Calculated properties

- (11-20)-oriented SmMgPt surface (P-62m): DFT-r2SCAN surface energy 1.05 J/m²
- rock-salt CaO: r2SCAN+U+rVV10 calculated min. direct gap 4.53 eV [lab value: smallest direct gap = 6.88 eV (NaCl type, single crystal, 2 K, direct gap at X point)]
- K2HgSnTe4 (I-42m): DFT-HSE06 net magnetic moment μ 0.00 μ_B/atom
- Ca2HfO4 (Pbca): r2SCAN+rVV10 G 67 GPa, Young's modulus 174 GPa
- N2S3O (Cc): the study of doping limits (r2SCAN+rVV10, against HSE06's band edges) n-type doping limit below the conduction band minimum 0.64 eV, p-type dopability limit above the valence band edge 1.06 eV
- Fe(CH6N4S)2(SCN)2 (P-1): r2SCAN+rVV10 bulk elastic modulus 21 GPa
- SrPb3S4 (R-3m): an optimally tuned hybrid with spin-orbit coupling calculated electronic band gap 0.98 eV
- Sr4SnAs4 (P-43n), (210) surface: r2SCAN+rVV10 (remark: may be polar) surface energy 0.83 J/m²
- Mg8AuBe7Si16P32 (I-4): DFT-r2SCAN bulk elastic modulus 88 GPa
- zinc-blende AlP (F-43m): DD-r2SCANH calculated electronic band gap 2.58 eV [lab value: band gap = 2.5 eV]
- (114)-oriented Ba3Pt4Sb4 surface (Immm): r2SCAN+rVV10 electron work function 3.71 eV
- Cd3Se2S (Cc): DFT-HSE06 calculated electronic band gap 1.69 eV
- (111)-oriented Ca2TiO4 surface (Pbam): DFT-r2SCAN E_vac − E_VBM 4.79 eV
- HgGaSbTe (R3m): r2SCAN+rVV10 mean atomic volume 31.3 Å³ per atom
- (111)-oriented Hf3Ge surface (P42/n): r2SCAN+rVV10 electron work function 4.07 eV
- Sn2O3 (R-3): DFT-HSE06 calculated min. direct gap 3.48 eV
- YNiSn (Pnma): DFT-r2SCAN calculated density 7.27 g cm⁻³, E_hull (compound itself excluded from the hull) -40 meV atom⁻¹, energy of cohesion 4.70 eV/atom, electronic DOS g(E_F) 0.52 per eV per atom
- Th2Pd (I4/mcm): DFT-r2SCAN mean atomic volume 26.6 Å³ per atom [lab value: volume = 26.55 Å³/atom (diffraction)]
- Ra11Bi10 (Immm): r2SCAN+rVV10 calculated density 8.12 g cm⁻³, E_hull (compound itself excluded from the hull) -1 meV atom⁻¹, energy of cohesion 3.11 eV/atom, electronic DOS g(E_F) 0.06 per eV per atom
- Dy3Sc2S7 (C2/m): DFT-r2SCAN formation energy from the elements -2.33 eV/atom
- SmInS3 (R3c): r2SCAN+rVV10 formation energy from the elements -1.52 eV/atom
- (201)-oriented Dy4AsTe3 surface (Cmmm): DFT-r2SCAN r2SCAN-calculated energy of nondissociative adsorption of H2O -0.83 eV
- Mg2VO3 (C2/m): DFT-HSE06 net magnetic moment μ 0.00 μ_B/atom
- CsSrCl3 (Pnma), wavelength: 589: DFT-HSE06 real part of the complex refractive index at 589 nm from HSE06 bands 1.62, optical birefringence at a wavelength of 589 nm based on the HSE06 electronic structure 0.002